- tetragonal ZnAl2Se4 (zinc aluminum selenide) (No. 111): TASK computed lowest direct band-gap energy E_dir 3.789 eV; vs experiment: ZnAl2Se4 (I-4): band gap = 3.68 eV (single crystal, 10 K, direct, from A exciton series limit, E||c, excitonic reflection spectra)
- trigonal Cs2ZrCl6 (cesium hexachlorozirconate) (No. 164), uniaxial [1-100] strain of +1.5%: PBEsol computed lowest direct band-gap energy E_dir 3.644 eV; vs experiment: Cs2ZrCl6 (Fm-3m): optical gap = 4.77 eV (nanostructure, UV-visible absorption onset)
- orthorhombic barium magnesium selenide (BaMgSe2) (No. 63): DD-RSH-CAM computed lowest direct band-gap energy E_dir 3.570 eV
- half-Heusler PtHfGe, P = 15 GPa: ωB97X computed lowest direct band-gap energy E_dir 7.197 eV
- trigonal Mg2Ba2O2SeTe (No. 156): PBEsol computed lowest direct band-gap energy E_dir 2.053 eV
- trigonal cadmium mercury zinc selenide (Cd3HgZn2Se6) (No. 156): r2SCAN+D3(BJ) computed lowest direct band-gap energy E_dir 0.707 eV
- Ag2CdSiS3Se (Cm): LAK computed lowest direct band-gap energy E_dir 1.644 eV
- SrCaNI (P-3m1), -1% biaxial strain in the (0001) plane: PBE0+SOC computed lowest direct band-gap energy E_dir 3.694 eV
- monoclinic strontium lead sulfide (Sr2PbS4) (No. 11): HSE06 computed lowest direct band-gap energy E_dir 2.134 eV, mh* (harmonic average over directions) 0.656 m0
- RbKZn2Sb2 (P-3m1): r2SCAN computed lowest direct band-gap energy E_dir 0.946 eV
- monoclinic potassium thallium indium iodide (K2Tl3InI6) (No. 5): HSE06 computed lowest direct band-gap energy E_dir 3.180 eV, modulus of rigidity (Hill average) 5.84 GPa, isotropic Young's modulus in the Voigt–Reuss–Hill (VRH) scheme 15.23 GPa, Poisson's ratio (Voigt–Reuss–Hill average) 0.304, vL (polycrystal) 2.074 km s⁻¹, transverse wave speed cT in a polycrystalline solid 1.100 km s⁻¹
- rhombohedral scandium indium gallium nitride (Sc3In3GaN7) (No. 160), +1% (0001) biaxial strain, out-of-plane dimension fixed: LDA computed lowest direct band-gap energy E_dir 0.762 eV
- monoclinic scandium titanium oxide (Sc2Ti2O7) (No. 12): PBE0 computed lowest direct band-gap energy E_dir 6.333 eV
- monoclinic calcium vanadium nitride (Ca2VN3) (No. 15): r2SCAN+D3(BJ)-ATM computed lowest direct band-gap energy E_dir 1.137 eV
- CuAlSTe (I212121): LDA computed lowest direct band-gap energy E_dir 0.714 eV
- monoclinic GaInSSe2 (No. 9), (010)-plane biaxial strain: -1%: r2SCAN computed lowest direct band-gap energy E_dir 1.558 eV
- monoclinic scandium yttrium aluminum nitride (ScYAl2N4) (No. 10): SCAN0 computed lowest direct band-gap energy E_dir 2.790 eV
- monoclinic cadmium zinc sulfide (CdZn2S3) (No. 9): r2SCAN computed lowest direct band-gap energy E_dir 2.186 eV
- AlGeP (P3m1): PBEsol computed lowest direct band-gap energy E_dir 1.007 eV
- monoclinic Zn5MgS2Se4 (No. 8), uniaxial [001] strain of -0.5%: HSE06 computed lowest direct band-gap energy E_dir 2.752 eV
- InAl4Sb5 (I-4m2): PBEsol computed lowest direct band-gap energy E_dir 1.000 eV
- monoclinic Ca3SrGe2O8 (No. 6): r2SCAN0 computed lowest direct band-gap energy E_dir 5.799 eV
- tetragonal HgTl2SiSe4 (No. 121), P = 1 GPa: HISS+SOC computed lowest direct band-gap energy E_dir 1.284 eV
- rhombohedral potassium lutetium niobium oxide (KLu2NbO6) (No. 146): r2SCAN computed lowest direct band-gap energy E_dir 4.004 eV
- rhombohedral Sr2SbCl (No. 166): r2SCAN+D3(BJ) computed lowest direct band-gap energy E_dir 1.372 eV
- hexagonal MgCN2 (magnesium cyanamide) (No. 194), +2.25% shear deformation between [1-100] and [0001]: PBEsol computed lowest direct band-gap energy E_dir 3.953 eV
- rhombohedral BSe (boron monoselenide) (No. 166), in the unit cell of BS: DD-r2SCANH (remark: doubtful: a control may not isolate what it is meant to, or may not be quite as described) computed lowest direct band-gap energy E_dir 4.580 eV
- TiO2 (Pna21), +1% uniaxial strain along [010]: HSE06 computed lowest direct band-gap energy E_dir 4.949 eV; vs experiment: unstrained TiO2 (anatase, I41/amd): smallest direct gap = 3.5 eV
- triclinic In2Hg2Cu2TeS5 (No. 1): HISS+SOC computed lowest direct band-gap energy E_dir 0.837 eV
- Li2Lu2STe3 (C2): PBEsol computed lowest direct band-gap energy E_dir 2.305 eV
- LiNbSO6 (R3): HSE06 computed lowest direct band-gap energy E_dir 4.181 eV
- cubic magnesium mercury telluride (Mg3HgTe4) (No. 215): SCAN computed lowest direct band-gap energy E_dir 1.413 eV